1. Fe-Co-Pd-Ni compound Fe$_{2}$CoPd$_{2}$Ni (Amm2, No. 38), +1.5% uniaxial deformation along [010]: PBE total magnetic moment per atom 1.49 μ_B/atom
2. hcp Mg (P63/mmc), +3% biaxial strain in the (10-10) plane: PBE (remark: without LO-TO splitting) highest phonon wavenumber at q = 0 (without LO–TO splitting) 228 1/cm [experiment: unstrained Mg (hcp, P63/mmc): highest zone-centre phonon = 7.23 THz (290 K, Γ3+ mode, from force-constant fit to measured phonon data)]
3. Cr-Co-Pb compound Cr$_{2}$CoPb (Fm-3m, No. 225), lattice parameters set to Cr$_{2}$CoGa values: PBE (remark: doubtful) total magnetic moment per atom 1.64 μ_B/atom
4. W-Ni compound WNi$_{4}$ (I4/m, No. 87): PBEsol unit-cell parameter a 5.667 Å, unit-cell parameter c 3.510 Å, mass density 12.33 g/cm^3, mean nearest-neighbour distance 2.503 Å [experiment: a = 5.73, c = 3.55 Å (body-centred tetragonal)]
5. O3-type NaCrS$_{2}$ (R-3m, No. 166), (0001) in-plane biaxial strain of -1%: PBEsol total magnetic moment per atom 0.75 μ_B/atom
6. alpha-Ti (P63/mmc): PBEsol lowest Γ-point phonon frequency excluding acoustic modes (imaginary reported as negative) 127.3 1/cm
7. Al$_{4}$TeSe$_{2}$S (P3m1, No. 156): PBE+D3(BJ) lowest Γ-point phonon frequency excluding acoustic modes (imaginary reported as negative) 23.37 1/cm
8. cesium chromium iron oxide (CsCrFe$_{4}$O$_{7}$) (Cmc2$_{1}$, No. 36): PBE+U total magnetic moment per atom 0.23 μ_B/atom
9. Ti-Ni-Al compound Ti$_{3}$Ni$_{3}$Al$_{2}$ (Pm, No. 6), -2% uniaxial deformation along [001]: PBEsol d$_{max}$ from Ti to its first coordination shell 3.118 Å, strain averaged over the two transverse directions 0.584 %
10. InGaAsSb (R3m, No. 160), -2% uniaxial deformation along [0001]: PET-OMat-S (machine-learned potential) E(ε) − E(0) 2.820 meV/atom, tension-positive uniaxial stress -1.482 GPa
11. wurtzite ZnS (P63mc): LDA C$_{33}$ 153.4 GPa, C$_{44}$ 29.26 GPa [experiment: C33 = 140 GPa (single crystal, ultrasonic), C44 = 28.6 GPa]
12. silver copper oxide (Ag$_{3}$Cu$_{5}$O$_{4}$) (Cm, No. 8), (001) in-plane biaxial strain of +3%: PBEsol E(ε) − E(0) 2.617 meV/atom, direction-averaged in-plane stress σ$_{ip}$ (positive for tension) 1.016 GPa
13. D019 Ti$_{3}$Ga (P6$_{3}$/mmc, No. 194), (0001) in-plane biaxial strain of -0.75%: PBEsol unit-cell parameter a 5.578 Å, unit-cell parameter c 4.615 Å, mass density 5.698 g/cm^3, mean nearest-neighbour distance 2.744 Å, shortest center-to-vertex distance in the Ga coordination polyhedron 2.789 Å, d$_{max}$ from Ga to its first coordination shell 2.794 Å [experiment: unstrained Ti3Ga (P63/mmc): a = 5.742, c = 4.635 Å (diffraction)]
14. wurtzite CdSe (P63mc): PBE+D3(BJ) Debye temperature Θ$_{D}$ from the average sound velocity 170.3 K [experiment: Debye temperature = 180 K]
15. lead zirconium tin oxide (Pb$_{2}$ZrSnO$_{6}$) (Cm, No. 8), (001) in-plane biaxial strain of -1.2%: PBEsol calculated E$_{gap}$ 2.53 eV
16. potassium silver lutetium chloride (K$_{2}$AgLuCl$_{6}$) (Fm-3m, No. 225), at p = 1 GPa: PBE atomic volume 28.8 Å^3/atom
17. hafnium zirconium nitride (Hf$_{2}$Zr$_{3}$N$_{5}$) (R-3m, No. 166), -2.4% uniaxial deformation along [1-100]: PBEsol near-Fermi-level density of states (DOS, window half-width ≈ 0.2 eV) 0.317 states/eV per atom, E(ε) − E(0) 7.470 meV/atom, tension-positive uniaxial stress -8.808 GPa
18. Ag-Cu-Ni-Sn compound AgCuNiSn (R3m, No. 160): MACE-MPA-0 (machine-learned potential) E$_{f}$ 0.04 eV per atom
19. GaAlAsSb (P3m1, No. 156): LDA C$_{13}$ 28.53 GPa, C$_{33}$ 137.1 GPa, C$_{44}$ 29.64 GPa
20. Na2MoO4 (Fd-3m): BLYP atomic volume 14.4 Å^3/atom [experiment: volume = 13.50 Å³/atom (298 K, diffraction)]
21. rock-salt InAs (Fm-3m, No. 225): PET-OMAD-S (machine-learned potential) atomic volume 22.6 Å^3/atom [experiment: InAs (F-43m): volume = 27.79 Å³/atom (diffraction)]
22. ZrGeO$_{4}$ (C2/m, No. 12), lattice parameters set to ZrTiO$_{4}$ values: MACE-MPA-0 (machine-learned potential) lowest Γ-point phonon frequency excluding acoustic modes (imaginary reported as negative) 38.45 1/cm
23. Na3CrF6 (P21/c): PBE+U unit-cell parameter a 5.567 Å, b-axis length 5.800 Å, unit-cell parameter c 9.761 Å, lattice parameter β (conventional cell) 124.3 ° [experiment: a = 5.46, b = 5.68 Å (X-ray diffraction, on the paper's own axes)]
24. Zn3InGaO6 (R3m), +3.6% biaxial strain in the (0001) plane, other dimensions held: LDA calculated E$_{gap}$ 1.07 eV [experiment: Zn3InGaO6 (amorphous): optical gap = 2.95 eV (298 K, nominal target composition, film Zn content differs, Tauc plot)]